First-principles data

crystal & space group & system & method & remark & result & measured \\
\hline
GeInTe$_{2}$ & R$\bar{3}$m, No. 166 & -1% [1$\bar{1}$00] uniaxial strain & r²SCAN+SOC & - & calculated band gap E$_{g}$ 0.0 eV & - \\
yttrium chromite (YCrO3) & R-3c, no. 167 & on the lattice of LaCrO3 & SCAN+rVV10 & - & magnetization M 0.6 μ_B/atom & - \\
FePdRe & P3m1, No. 156 & - & r2SCAN meta-GGA & not the ground state; doubtful & θ$_{D}$^el 406.8 K & - \\
AlAsGa$_{2}$P$_{2}$ & Imm2, No. 44 & (010) plane strained biaxially by +3% & HSE06 hybrid DFT & - & calculated min. direct gap 2.045 eV & - \\
MgPd2Sb & Fm-3m & - & r2SCAN meta-GGA & - & unit cell dimension a 6.489 angstrom; density 8.725 g/cm³; mean NN distance 2.810 angstrom & a = 6.452 Å (full Heusler (MnCu2Al type), 300 K, powder XRD) \\
MgSnTe$_{2}$ & P3m1, No. 156 & - & rVV10 & - & G$_{Hill}$ 9.66 GPa; E$_{VRH}$ 25.83 GPa; second-order elastic constant C$_{11}$ 43.66 GPa; second-order elastic constant C$_{12}$ 22.45 GPa; second-order elastic constant C$_{13}$ 15.72 GPa; second-order elastic constant C$_{33}$ 42.69 GPa & - \\
AlCoMn & P4/nmm, No. 129 & - & r2SCAN meta-GGA & - & electronic density of states near the Fermi level (within about 0.2 eV) 0.644 states/eV per atom; spin polarisation in the vicinity of the Fermi level -17.08 %; largest on-site spin moment 1.647 μB & - \\
cinnabar-type HgSe & P3$_{1}$21, No. 152 & - & DFT (PBEsol) & - & volume 25 Å3/atom & HgSe (F-43m): volume 27.98 Å³/atom (diffraction) \\
Ba$_{4}$Cl$_{5}$Sb & Immm, No. 71 & - & HSE06 hybrid DFT & - & electron effective mass m* 0.47 mₑ & - \\
wurtzite BeO & - & +1.2% [1$\bar{1}$00] uniaxial strain & r2SCAN meta-GGA & - & volume 7 Å3/atom & unstrained BeO (P63mc): volume 6.90 Å³/atom (diffraction) \\
Sc$_{2}$ZnZr & P4/mmm, No. 123 & - & PET-MAD-S 1.6 (machine-learned potential) & - & lowest q = 0 optical phonon frequency ν$_{opt}$ (minus sign if imaginary) 115.2 1/cm & - \\
ZrAgGa2 & P4/mmm & - & BEEF-vdW & without LO-TO splitting & highest Γ-point phonon frequency 211 1/cm & - \\
BCuNb & P$\bar{6}$2m, No. 189 & - & DFT (PBEsol) & - & density 8.272 g/cm³; mean NN distance 2.297 angstrom; unit cell dimension a 5.867 angstrom; unit cell dimension c 3.379 angstrom; average Cu-site bond length (12 nearest neighbors) 2.499 angstrom & - \\
VW$_{2}$ & I4/mmm, No. 139 & applied [001]–[110] shear of +3% & r2SCAN meta-GGA & - & electronic density of states near the Fermi level (within about 0.2 eV) 0.447 states/eV per atom; average Fermi velocity 6.779 10⁵ m/s; E$_{strain}$ 3.537 meV per atom; σ$_{shear}$ 2.724 GPa & - \\
CaCd$_{2}$S$_{4}$Zn & R3m, No. 160 & - & HSE06 hybrid DFT & - & formation energy per atom -1.1 eV per atom & - \\
BaBi$_{2}$O$_{6}$ & P$\bar{3}$1m, No. 162 & - & evGW@r²SCAN & - & calculated band gap E$_{g}$ 3.8 eV & optical gap 2.6 eV (diffuse reflectance) \\